Compound & Symmetry & System & Functional & Average volume per atom [Å3/atom] & measured \\
\hline
MoSb$_2$O$_6$ & Pc & spin-restricted & r2SCANh & 14 & MoSb2O6 (P-1): volume 14.05 Å³/atom (diffraction) \\
Tl$_2$CuNiCl$_6$ & I4/mmm & - & r2SCAN+U & 23 & - \\
PmPd$_6$Zn & Fm-3m & - & DFT (r2SCAN) & 16 & - \\
CsRb$_4$AuSn$_4$ & I-4 & - & DFT (r2SCAN) & 45 & - \\
vanadium pentoxide & C2 & spin-restricted & DFT (r2SCAN) & 19 & V2O5 (Pmmn): volume 12.91 Å³/atom (diffraction) \\
Li$_5$Yb$_2$Bi$_2$As & I4mm & - & r2SCAN+rVV10 & 21 & - \\
NiBe$_8$B & R3m & - & DFT (r2SCAN) & 8 & - \\
GdAu$_4$Sn & F-43m & - & DFT (r2SCAN) & 21 & - \\
CsCuF$_4$ & I4/mcm & - & r2SCAN+rVV10 & 19 & - \\
scheelite yttrium niobate & - & - & DFT (r2SCAN) & 12 & YNbO4 (C2/c): volume 12.36 Å³/atom (diffraction) \\
CaTaN$_2$ & R-3m & - & DFT (r2SCAN) & 12 & - \\
TmGaO$_3$ & P6$_3$/mmc & - & DFT (r2SCAN) & 12 & - \\
NiSiN$_2$ & I2$_1$2$_1$2$_1$ & - & DFT (r2SCAN) & 10 & - \\
Sm$_3$Ni$_5$Zn & P-3m1 & - & DFT-PBE & 17 & - \\
TiP-type HfP & P63/mmc & - & DFT (r2SCAN) & 18 & - \\
Pt$_4$Ga$_3$ & P4/mmm & - & DFT (r2SCAN) & 16 & - \\
Fe$_2$SnBr$_8$ & C2/m & - & r2SCAN+U+rVV10 & 33 & - \\
vanadium(III) oxybromide & Pmmn & - & DFT-PBE & 21 & volume 17.92 Å³/atom (diffraction) \\
AgCuNiF6 & R3 & - & r2SCAN+U & 12 & - \\
Cs2LuInCl6 & I4/m & - & r2SCAN+rVV10 & 34 & - \\
HgGa2O4 & Fd-3m & - & r2SCAN+rVV10 & 12 & - \\
Cs2Na2TeSe & P4mm & - & DFT (r2SCAN) & 37 & - \\
LiCu3Si & P4/nmm & - & DFT (r2SCAN) & 12 & - \\
Cu$_2$Cd$_3$Ni$_2$O$_8$ & C2/m & - & DFT (r2SCAN) & 11 & - \\